| Formula | Symmetry | System | experiment | Functional | Remark | Result |
|---|---|---|---|---|---|---|
| orthorhombic CoFe<sub>4</sub>Mn<sub>6</sub>Ge | Amm2 | - | - | optPBE-vdW | doubtful: it includes the strain energy of another functional's geometry | formation energy 0.07 eV per atom |
| monoclinic ordered Mg<sub>0.375</sub>Cd<sub>0.125</sub>Zn<sub>0.5</sub>S | Cm | neutral native S interstitial, supercell of 32 atoms | - | HSE06 hybrid DFT | - | computed widest gap near the Fermi level 2.800 eV; computed gap between filled and empty levels 2.800 eV |
| monoclinic TlRbS<sub>5</sub> | Cm | Te-on-S substitution (site 3 of 3), 1 out of 20 | - | HSE06 hybrid DFT | - | lattice constant a 11.12 Å; lattice constant b 8.984 Å; lattice constant c 4.713 Å; mean distance from the doped site to its 2 nearest neighbours 2.395 Å; change in volume per atom 2.099 % |
| hcp aluminium | - | substitutional Zn, 1 out of 48 | - | HSE06 hybrid DFT | - | density of states within about 0.4 eV of the Fermi level 0.384 states/eV per atom |
| orthorhombic vanadium trifluoride | Pnma | - | VF3 (hexagonal, R-3c): density 3.363 g/cm³ | r2SCAN meta-GGA | - | lattice constant a 5.320 Å; lattice constant b 7.426 Å; lattice constant c 5.146 Å; density 3.527 g/cm³; mean distance to the nearest neighbour 1.918 Å; shortest distance between two atoms 1.911 Å |
| tetragonal MgBa<sub>2</sub>F<sub>6</sub> | I4/mmm | (100) slab, 4.0 Å thick film | - | HSE12s+SOC | - | electron affinity 1.24 eV |
| orthorhombic Hf<sub>4</sub>C<sub>3</sub>O | Cmmm | N-on-C substitution (site 1 of 2), 1 out of 12 | - | r2SCAN meta-GGA | doubtful | substitution energy -1.32 eV |
| orthorhombic GaAuS<sub>2</sub> | Ibam | - | - | r2SCAN+D3(BJ) | - | bulk modulus 33 GPa |
| monoclinic AgYS<sub>2</sub> | C2/m | neutral Ag vacancy defect, 32-atom simulation cell, with respect to the elemental phases | - | TM | doubtful: it includes the strain energy of another functional's geometry | formation energy 0.94 eV |
| trigonal In<sub>2</sub>ScN<sub>3</sub> | P3m1 | (11-20) slab, 7.0 Å thick film | - | r2SCAN meta-GGA | - | ionization potential 4.75 eV |
| rhombohedral Bi<sub>3</sub>Se<sub>4</sub> | R-3m | Br-on-Se substitution (6-fold site), 1 out of 16 | - | HISS | - | density of states within about 0.4 eV of the Fermi level 0.351 states/eV per atom |
| trigonal KCs<sub>2</sub>I<sub>3</sub> | P-3m1 | (11-20) slab, 7.9 Å thick film | - | DFT (PBEsol) | - | surface energy 0.16 J/m² |
| orthorhombic TaHf<sub>3</sub>C<sub>2</sub>N<sub>2</sub> | Cmmm | neutral Hf vacancy defect (next to 2 C and 4 N), 32-atom simulation cell, with respect to the elemental phases | - | DFT (PBEsol) | - | formation energy 3.78 eV |
| NbW3Mo | Fmm2 | (010) surface, 9.0 Å film | - | HSE06 hybrid DFT | - | work function 4.78 eV |
| tetragonal CuPd<sub>2</sub>Sc | I4/mmm | (100) slab, 8.0 Å thick film | - | BEEF-vdW | - | work function 4.15 eV |
| monoclinic AlPt<sub>5</sub> | C2/m | (100) slab, 22.9 Å thick film | - | DFT (PBEsol) | - | density of states within about 0.2 eV of the Fermi level 0.818 states/eV per atom |
| nickel monoselenide | - | thin film exposing the (0001) face, around 8 Å in thickness | - | DFT-LDA | - | work function 4.87 eV |
| orthorhombic Sr<sub>2</sub>ZnAsBi | Cmc2<sub>1</sub> | Se-on-Bi substitution, 1 out of 6 | - | r2SCAN meta-GGA | - | lattice constant a 4.430 Å; lattice constant b 18.72 Å; lattice constant c 7.404 Å; mean distance from the doped site to its 2 nearest neighbours 2.546 Å; change in volume per atom -1.318 % |
| potassium hexafluoroiridate(V) | - | thin film exposing the (11-20) face, roughly 8 angstroms thick, using the ordered phase's crystallographic axes, outermost fluorine atoms replaced by chlorine | - | r2SCAN meta-GGA | - | ionization potential 7.15 eV |
| ζ-V<sub>4</sub>C<sub>3</sub> | - | (11-20) slab, 7.2 Å thick film | - | N12 | - | density of states within about 0.2 eV of the Fermi level 0.747 states/eV per atom |
| orthorhombic VTi<sub>2</sub>O<sub>6</sub> | Pnnm | (100) slab, 9.3 Å thick film | - | HSE12s | doubtful: the run may have ended in a false, metastable or unconverged electronic or spin state | computed band gap 2.51 eV |
| Y2Zn2In | P4/mbm | neutral In-on-Y antisite, 30-atom cell, from the pure elements | - | r2SCAN meta-GGA | - | formation energy 1.19 eV |
| tetragonal CuRbC<sub>2</sub> | P4/mmm | - | volume 24.47 Å³/atom (diffraction) | r2SCAN meta-GGA | - | volume 24.9 Å³ per atom |
| monoclinic ordered PbS<sub>0.25</sub>Se<sub>0.75</sub> | C2/m | - | - | PET-MAD-S 1.6 (machine-learned potential) | - | lowest optical phonon at the zone centre (negative if imaginary) 37.29 cm⁻¹ |
| monoclinic InSbS | Cm | 2D sheet, 1-layer | - | rev-vdW-DF2 | - | cleavage energy 0.64 J/m² |
| Sc7CBr12 | R3 | S substituting for Br (site 3 of 4), 1 in 24 | - | rev-vdW-DF2 | - | density of states within about 0.4 eV of the Fermi level 0.431 states/eV per atom |
| orthorhombic K<sub>3</sub>F<sub>2</sub>Br | Immm | (100) slab, 4.3 Å thick film | - | WC | - | ionization potential 5.06 eV |
| rhombohedral Ti<sub>3</sub>ZrC<sub>3</sub>N | R3m | neutral Zr vacancy defect, supercell of 32 atoms | - | HSE06 hybrid DFT | - | density of states within about 0.4 eV of the Fermi level 0.140 states/eV per atom |
| trigonal Ni<sub>2</sub>PtCoSi<sub>5</sub> | P3m1 | (11-20) slab, 7.5 Å thick film | - | r2SCAN meta-GGA | - | mean distance to the nearest neighbour 2.277 Å; distance between the film's outermost nuclei 6.080 Å; shortest distance between two atoms 2.150 Å |
| monoclinic BiLuO<sub>4</sub> | C2/c | N-on-O substitution (3-fold site), 1 out of 16 | - | r2SCAN meta-GGA | - | net spin moment of the cell 1 μB; largest spin moment on one atom 0.757 μB |
| TaMo5W3 | Imm2 | - | - | r2SCAN meta-GGA | - | formation energy -0.06 eV per atom |
| cubic SnTaK<sub>2</sub>O<sub>6</sub> | Fm-3m | - | - | HSE06 hybrid DFT | - | density of states within about 0.4 eV of the Fermi level 0.409 states/eV per atom |